Computed values

DFT-PBEsol predicts that CaN4Sr in C2, no. 5 has a Debye temperature from elastic constants of 421.8 K.
AM05 predicts that Ba3CaFeO9Ru in P3m1, no. 156 (remark: doubtful: it includes the strain energy of another functional's geometry) has an energy relative to the composition-weighted average of Ba3CaRu2O9 and Ba3CaFe2O9 in their P-3m1 forms of 7.502 meV/atom.
DFT (r2SCAN) predicts that AgBSe2 in Cc (at 2 GPa) (remark: without LO-TO splitting) has a highest-frequency Γ mode without LO–TO splitting of 820 cm^-1.
PET-MAD-S 1.6 (machine-learned potential) predicts that CdZnSi2As4 in I-4 has a shear modulus (VRH average) of 38.76 GPa, a VRH Young's modulus of 97.35 GPa, an elastic stiffness coefficient c11 of 103.1 GPa, an elastic stiffness coefficient c12 of 49.16 GPa, an elastic stiffness coefficient c13 of 49.42 GPa and an elastic stiffness coefficient c33 of 95.99 GPa.
DFT (r2SCAN) gives TiVGe in I4/mmm (+0.5% uniaxial strain along [100]) a lowest zone-center optical phonon frequency (negative if imaginary) of 133.8 cm^-1.
Stillinger-Weber (force field) predicts that Hg4Se3Te in R3m (+2.4% biaxial strain in the (11-20) plane) has a cell volume per atom of 30.1 Å³ per atom.
DFT (r2SCAN) gives LaNiO4 in P-1, no. 2 a cell volume per atom of 12.8 Å³ per atom.
DFT (r2SCAN) gives Ca4MgSe5 in R-3m, no. 166 a calculated smallest direct gap of 3.364 eV.
PET-OMAD-S (machine-learned potential) predicts that GeSi6C7 in I-4m2 has a shear modulus (VRH average) of 167.0 GPa, a VRH Young's modulus of 395.2 GPa, an elastic stiffness coefficient c11 of 464.2 GPa, an elastic stiffness coefficient c12 of 29.91 GPa, an elastic stiffness coefficient c13 of 131.0 GPa and an elastic stiffness coefficient c33 of 358.9 GPa.
HSE06+D3(BJ) predicts that Se3TeZr2 in P3m1, no. 156 has a calculated band gap E_g of 0.00 eV.
PET-OMAD-S (machine-learned potential) gives C2TiV2 in Immm, no. 71 (remark: without LO-TO splitting) a highest-frequency Γ mode without LO–TO splitting of 704 cm^-1.
PET-OMat-S (machine-learned potential) predicts that PdPtZnZr in Imm2, no. 44 has a lowest zone-center optical phonon frequency (negative if imaginary) of 71.27 cm^-1.
rVV10 predicts that S6SnTiZr in P3m1, no. 156 (remark: doubtful: two programs disagree under rVV10) has a lowest zone-center optical phonon frequency (negative if imaginary) of -51.14 cm^-1.
DFT (r2SCAN) predicts that MgCdZnO3 in R3m has a lowest zone-center optical phonon frequency (negative if imaginary) of 54.54 cm^-1.
rev-vdW-DF2 predicts that BiBr4CdCl2In in C2, no. 5 (remark: doubtful: it includes the strain energy of another functional's geometry) has an energy relative to the composition-weighted average of InCdBiCl6 and InCdBiBr6 in their P312 forms of 0.336 meV/atom.
GW (G0W0@r²SCAN) predicts that MgGeO3 in R32 (on the lattice of MgSiO3) has a calculated smallest direct gap of 7.152 eV. Experimentally, unstrained MgGeO3 (Pbca) has an optical gap of 5.68 eV (polycrystal, 295 K, diffuse reflectance).
hybrid DFT (HSE06) gives GaInPSb in I2_12_12_1, no. 24 a cell volume per atom of 27.1 Å³ per atom.
DFT (r2SCAN) predicts that LaPbO2Cl in I4mm has an E_f of -2.62 eV atom⁻¹.
DFT-PBEsol gives As2O3 in Fdd2 a lowest zone-center optical phonon frequency (negative if imaginary) of 39.72 cm^-1, an average ε_∞ of 3.442 and a directionally averaged long-wavelength refractive index of 1.855. Measurements on As2O3 (arsenolite, Fd-3m) find a refractive index of 1.75 (cubic, isotropic).
DFT-PBEsol gives AgPtZr4 in P4/mmm, no. 123 a bulk elastic modulus of 130 GPa.
EAM (force field) predicts that AlPd2Zr in Immm, no. 71 (remark: doubtful) has a cell volume per atom of 17.9 Å³ per atom.
SevenNet-0+D3(BJ) (machine-learned potential) predicts that Ga3In3SSe5 in Cm, no. 8 has a shear modulus (VRH average) of 12.84 GPa, a VRH Young's modulus of 33.41 GPa and a ν (Hill average) of 0.300.
TASK predicts that BrI2La in Cmcm, no. 63 has an orientationally averaged effective hole mass (harmonic average) of 0.798 m₀.
ωB97X predicts that O3Sn2 in R-3, no. 148 (+2.4% biaxial strain parallel to (0001)) has a calculated smallest direct gap of 7.751 eV.
DFT (r2SCAN) predicts that Ga3In2Bi5 in I-4m2 (+1.6% biaxial strain in the (100) plane) has a lowest zone-center optical phonon frequency (negative if imaginary) of 26.74 cm^-1.
hybrid DFT (HSE06) predicts that B5InSb6 in P3m1, no. 156 has a calculated band gap E_g of 0.00 eV.
DFT-PBEsol gives Ag2GeO6Te in R3, no. 146 a lowest zone-center optical phonon frequency (negative if imaginary) of 73.47 cm^-1.
r²SCAN+rVV10 predicts that CuNiZr4 in I422, no. 97 has a calculated band gap E_g of 0.00 eV.
DFT-PBEsol predicts that Co4SnZr in F-43m, no. 216 has a bulk elastic modulus of 190 GPa.
r²SCAN+D3(BJ) gives MgY2Se4 in R-3m an E_f of -1.67 eV atom⁻¹.
DFT-PBEsol predicts that AgBiOTe in P4/nmm (+0.75% shear strain between [001] and [110]) has a lowest zone-center optical phonon frequency (negative if imaginary) of 41.37 cm^-1.
PET-OMat-S (machine-learned potential) predicts that CdCo3O4 in R-3m, no. 166 (remark: not the ground state) has a cell volume per atom of 10.8 Å³ per atom.